When Tl<sub>4</sub>AgBr<sub>3</sub>I<sub>2</sub> (C2/m) is calculated with r2SCAN+SOC, the electron band mass is 0.52 m₀.
When TiIr<sub>2</sub>Al (I4/mmm) is calculated with OFR2, the mean density of states in a window of roughly ±0.2 eV centred on E<sub>F</sub> is 0.234 states/eV per atom and the average Fermi velocity is 7.176 10⁵ m/s.
We ran r2SCAN+D3(BJ) on Ca2OsO6 (P-3) and found that its low-frequency dielectric constant is 30.
We ran HSE06 hybrid DFT on Au<sub>3</sub>AgCu<sub>2</sub> (P4/mmm) (remark: without LO-TO splitting) and found that its ω<sub>max</sub>(Γ) is 184 cm^-1.
We ran r2SCAN meta-GGA on RbK2LaBr6 (No. 146) and found that its a-axis lattice constant is 8.217 Å, its cell length c is 21.43 Å, its ρ is 3.109 g/cm3, its mean distance to the closest neighbouring atom is 3.062 Å, its shortest center-to-vertex distance in the Rb coordination polyhedron is 3.360 Å and its longest center-to-vertex distance in the Rb coordination polyhedron is 3.499 Å.
We ran r2SCAN+D3(BJ) on Ti<sub>2</sub>TaS<sub>5</sub>Se (P3m1) (at a pressure of 6 GPa) and found that its change in cell volume is -9.821 %.
When LaNiZnGa (R3m) is calculated with HSE06 hybrid DFT, the calculated energy band gap is 0.0 eV.
We ran optB86b-vdW on WNi3 (I4/mmm) (at 5 GPa) and found that its cell volume per atom is 11 A^3/atom.
When YScCu2Te4 (P2/m) is calculated with PET-OMat-S (machine-learned potential), the cell volume per atom is 28 A^3/atom.
We ran HSE06 hybrid DFT on KNbSe<sub>2</sub> (P6<sub>3</sub>/mmc) (keeping the KNbS<sub>2</sub> lattice) and found that its calculated smallest valence-to-conduction band gap at the same k-point is 1.817 eV.
When K<sub>5</sub>AgO<sub>2</sub>Te (P4/mmm) is calculated with HSE06 hybrid DFT (remark: doubtful), the electron band mass is 0.60 m₀.
We ran HISS on MgTa2O6 (Amm2) and found that its calculated smallest valence-to-conduction band gap at the same k-point is 6.408 eV, its modulus of rigidity (Hill average) is 19.70 GPa, its VRH Young's modulus is 53.64 GPa, its Poisson's ratio (Hill) is 0.361, its polycrystalline longitudinal elastic wave velocity v<sub>l</sub> is 4.166 km s⁻¹ and its polycrystalline shear wave velocity is 1.941 km s⁻¹. Experimentally, MgTa2O6 (P42/mnm) has a band gap of 4.28 eV (absorption edge in optical transmission).
We ran HSE06 hybrid DFT on Cs2RbCdF6 (C2/m) (remark: doubtful: the cells may differ in a second way, such as a distortion that only some of them made, so their differences needn't come from the stated change) and found that its mean density of states in a window of roughly ±0.2 eV centred on E<sub>F</sub> is 0.638 states/eV per atom.
We ran r2SCAN+D4 on Ga5P2As2Sb (Imm2) and found that its electron band mass is 0.07 m₀.
We ran rVV10 on Hf2PTe2 (C2/m) and found that its mean density of states in a window of roughly ±0.4 eV centred on E<sub>F</sub> is 0.341 states/eV per atom.
When RbScTe<sub>2</sub> (P6<sub>3</sub>/mmc) is calculated with r2SCAN+D3(BJ) (remark: without LO-TO splitting), the ω<sub>max</sub>(Γ) is 251 cm^-1.
When Fe<sub>4</sub>HfSi<sub>3</sub> (P4/mmm) (biaxially strained by -3% in the (001) plane) is calculated with HSE06 hybrid DFT, the cell volume per atom is 11 A^3/atom.
When BaScMg (Imma) is calculated with r2SCAN meta-GGA, the cell volume per atom is 35 A^3/atom.
We ran optB86b-vdW on TaNb<sub>2</sub>MoP<sub>4</sub> (P3m1) and found that its mean density of states in a window of roughly ±0.2 eV centred on E<sub>F</sub> is 0.347 states/eV per atom.
When BaSrTa<sub>2</sub>O<sub>6</sub> (P4/mmm) (strained +1.2% in shear between [001] and [110]) is calculated with DFT (PBEsol), the electron-phonon coupling strength λ is 0.232 and the electronic MFP λ<sub>e</sub> (T = 300 K) is 16.16 nm.
When body-centered cubic Li (under uniaxial strain of +2.4% in the [001] direction) is calculated with PET-OMAD-S (machine-learned potential), the strain energy is 0.049 meV atom⁻¹ and the uniaxial stress σ (positive in tension) is 0.001 GPa.
When BaLaCuO<sub>4</sub> (I4mm) is calculated with HSE06 hybrid DFT (remark: doubtful: it relaxed to a cell whose proportions differ from the given one's by over 8%), the cell volume per atom is 14 A^3/atom.
We ran MACE-MPA-0 (machine-learned potential) on MgCdZnSe<sub>3</sub> (P3m1) (remark: without LO-TO splitting) and found that its ω<sub>max</sub>(Γ) is 289 cm^-1.
We ran PET-OMat-S (machine-learned potential) on Y2ZnPd3 (R-3m) and found that its lowest optical-branch frequency at the BZ center (negative for an imaginary mode) is 55.85 cm^-1.
We ran optPBE-vdW on Rh<sub>3</sub>AsP (I2<sub>1</sub>2<sub>1</sub>2<sub>1</sub>) (remark: doubtful: the cell and its end members may not have kept one structure) and found that its formation energy referenced to the P-4m2 phases of Rh<sub>3</sub>P<sub>2</sub> and Rh<sub>3</sub>As<sub>2</sub> is 1.314 meV atom⁻¹.
We ran r2SCAN meta-GGA on Cd<sub>2</sub>HgSe<sub>2</sub>S (Cm) and found that its cell volume per atom is 28 A^3/atom.
We ran HSE06 hybrid DFT on CdZnSn<sub>2</sub>As<sub>4</sub> (I-4) (at a pressure of 1.5 GPa) and found that its calculated energy band gap is 0.6 eV.
When wurtzite AlN (P63mc) (-1.2% biaxial strain in the (10-10) plane) is calculated with TPSSh, the calculated energy band gap is 5.2 eV. As measured, unstrained AlN (P63mc) has a band gap of 6.1 eV (direct).
When Ta<sub>3</sub>VC<sub>4</sub> (Pm-3m) is calculated with HSE06 hybrid DFT, the formation enthalpy is -0.7 eV atom⁻¹.
We ran r2SCAN meta-GGA on chalcostibite CuSbS<sub>2</sub> (at a pressure of 8 GPa) and found that its a-axis lattice constant is 5.862 Å, its lattice constant b is 3.672 Å, its cell length c is 13.93 Å, its ρ is 5.527 g/cm3, its mean distance to the closest neighbouring atom is 2.275 Å and its shortest center-to-vertex distance in the Cu coordination polyhedron is 2.206 Å. Measurements on CuSbS2 (chalcostibite, Pnma) at ambient pressure find a density of 5.011 g/cm³ (calculated from X-ray cell). Measurements on CuSbS2 (orthorhombic chalcostibite, Pnma) find a = 6.021, b = 3.802, c = 14.501 Å (powder XRD, on the paper's own axes).
We ran optPBE-vdW on VMn<sub>3</sub>Sn<sub>2</sub>C<sub>2</sub> (P3m1) and found that its net magnetic moment μ is 0.7 μ_B/atom.
When NaBaOH (P4/nmm) is calculated with HSE06 hybrid DFT, the calculated energy band gap is 3.2 eV.